Simulation summary

compound	space group	system	functional	result	lab value
SiC	P3m1, no. 156	P substitutional on Si (PSi) (site 3 of 5), 1 in every 20 substituted	r²SCAN	lattice constant a 3.075 Å; c lattice constant 12.55 Å; doped-site bond distance d_avg, averaged over the 4 nearest neighbours 1.831 Å; relative change in volume per atom -0.522 %	-
In2CO	R3m, no. 160	N substitutional on O (NO), 1 in every 7 substituted	GGA-PBE	lattice constant a 3.656 Å; c lattice constant 17.67 Å; doped-site bond distance d_avg, averaged over the 4 nearest neighbours 2.211 Å; relative change in volume per atom -0.509 %	-
Cd4SeTe3	R3m	-	GGA-PBEsol	lattice constant a 4.527 Å; c lattice constant 44.31 Å	-
RhCu2Al2	R3m, no. 160	Si substitutional on Al (SiAl) (next to 6 Al, 3 Cu and 3 Rh), doped with 12.5% silicon	r²SCAN	lattice constant a 2.753 Å; c lattice constant 30.39 Å; doped-site bond distance d_avg, averaged over the 12 nearest neighbours 2.634 Å; relative change in volume per atom -0.435 %	-
ordered In0.5Al1.5O3	R3, no. 146	N substitutional on O (NO) (3-fold site), doped with 16.7% nitrogen	GGA-PBE	lattice constant a 5.030 Å; c lattice constant 13.55 Å; doped-site bond distance d_avg, averaged over the 3 nearest neighbours 1.998 Å; relative change in volume per atom 2.542 %	-
ZnSe	Imm2, no. 44	Cl substitutional on Se (ClSe), biaxial ε∥ = -0.75% on (110), doping level 1/16	GGA-PBEsol	lattice constant a 3.957 Å; b lattice parameter 4.054 Å; c lattice constant 5.596 Å; doped-site bond distance d_avg, averaged over the 4 nearest neighbours 2.560 Å; relative change in volume per atom 1.084 %	-
Sr2CaO3	P-3m1, no. 164	N substitutional on O (NO) (next to 3 Ca and 3 Sr), 8.33% N doping, in-plane biaxial strain of -2.4%, (0001) orientation (pseudocubic {111})	GGA-PBE	lattice constant a 3.508 Å; c lattice constant 9.009 Å; doped-site bond distance d_avg, averaged over the 6 nearest neighbours 2.535 Å; relative change in volume per atom 0.727 %	-
CaF2	Fm-3m	S substituting for F, 1 in 16	GGA-PBEsol	lattice constant a 5.520 Å; doped-site bond distance d_avg, averaged over the 4 nearest neighbours 2.554 Å; relative change in volume per atom 6.843 %	-
PtNiSi2	Pm, no. 6	-	r²SCAN	lattice constant a 4.834 Å; b lattice parameter 3.321 Å; c lattice constant 9.739 Å; β (conventional cell) 90.32 degrees	-
ordered Al0.5In0.25Ga0.25Te0.25Se0.75	-	two-dimensional crystal	DFT-LDA	lattice constant a 3.833 Å; b lattice parameter 6.652 Å; vertical distance between the top and bottom atoms 5.109 Å	-
stishovite (SiO2)	-	Pd substitutional on Si (PdSi), 1 in every 8 substituted	DFT-LDA	lattice constant a 4.209 Å; c lattice constant 2.722 Å; doped-site bond distance d_avg, averaged over the 6 nearest neighbours 1.918 Å; relative change in volume per atom 4.099 %	-
ordered Mg0.5Zn0.5SiAs2	I-4, no. 82	-	r²SCAN	lattice constant a 5.741 Å; c lattice constant 10.89 Å	-
SnSi4Ge5	I-4m2	-	GGA-PBEsol	lattice constant a 3.994 Å; c lattice constant 28.26 Å	-
In3B2AlSb6	P2	Si substituting for Sb (next to 1 B), 1 in 12	r²SCAN	lattice constant a 5.907 Å; b lattice parameter 6.213 Å; c lattice constant 9.367 Å; avg. dopant–NN distance 2.092 Å; relative change in volume per atom -2.538 %	-
SbAs	R3m, no. 160	-	r²SCAN	lattice constant a 4.068 Å; c lattice constant 11.08 Å; ρ 6.168 g/cm3; average distance from each atom to its closest neighbor 2.729 Å; minimum interatomic distance 2.729 Å	a = 4.066, c = 10.889 Å (single crystal, 295 K, single-crystal X-ray diffraction); SbAs (hexagonal, R-3m): density 6 g/cm³ (298 K)
Ti2NbN3	I4/mmm, no. 139	-	r²SCAN	lattice constant a 3.047 Å; c lattice constant 12.88 Å	-